Measurements on Ca2CuO3 (Immm) find a volume of 12.56 Å³/atom (diffraction). PET-MAD-S 1.6 (machine-learned potential) predicts that Ca2CuO3 [Immm] has a volume per atom of 12.4 Å³ per atom.
LDA gives ordered Mg$_{0.75}$Cd$_{0.25}$S$_{0.75}$Se$_{0.25}$ [Cm] a volume per atom of 23.8 Å³ per atom.
SevenNet-0 (machine-learned potential) predicts that RuPtO4 [Cmmm] (-2.4% biaxial strain in the (001) plane) has a volume per atom of 10.8 Å³ per atom.
LDA gives CsC [P$\bar{6}$2m] a volume per atom of 28.9 Å³ per atom.
r2SCAN+rVV10 gives InGa4P3As2 [R3m] a volume per atom of 22.1 Å³ per atom.
PBEsol gives IrPd3In4 [P4/mmm] a volume per atom of 17.0 Å³ per atom.
PET-OMat-S (machine-learned potential) gives NaTlFe$_2$S$_4$ [Cm] (remark: not the ground state) a volume per atom of 22.4 Å³ per atom.
PBEsol predicts that TaAu5 [C2/m] (+1.5% biaxial strain in the (001) plane) has a volume per atom of 17.3 Å³ per atom.
PET-OMat-S (machine-learned potential) predicts that ordered CuGaSe$_{0.5}$Te$_{1.5}$ [C2] (-1.2% isotropic strain within the (001) plane) has a volume per atom of 26.4 Å³ per atom.
HSE06 predicts that ordered SnS$_{0.25}$Se$_{0.25}$Te$_{0.5}$ [R$\bar{3}$m] has a volume per atom of 28.8 Å³ per atom.
r2SCAN predicts that Ca$_3$ZnAl$_3$Ga$_2$ [P$\bar{6}$2m] has a volume per atom of 21.2 Å³ per atom.
r2SCAN-L predicts that ScCuSi [P6$_3$/mmc] (-1.6% isotropic strain within the (0001) plane) has a volume per atom of 15.8 Å³ per atom.
OFR2 gives ordered Ga$_{0.4}$Al$_{0.6}$As [I$\bar{4}$m2] a volume per atom of 22.6 Å³ per atom.
r2SCAN gives ordered YTe$_{1.25}$Se$_{0.75}$ [Fmm2] a volume per atom of 26.9 Å³ per atom.
LDA predicts that PbHgSSe [P63mc] (at 1 GPa) has a volume per atom of 26.4 Å³ per atom.
r2SCAN gives TiAuZn [P63/mmc] a volume per atom of 16.1 Å³ per atom.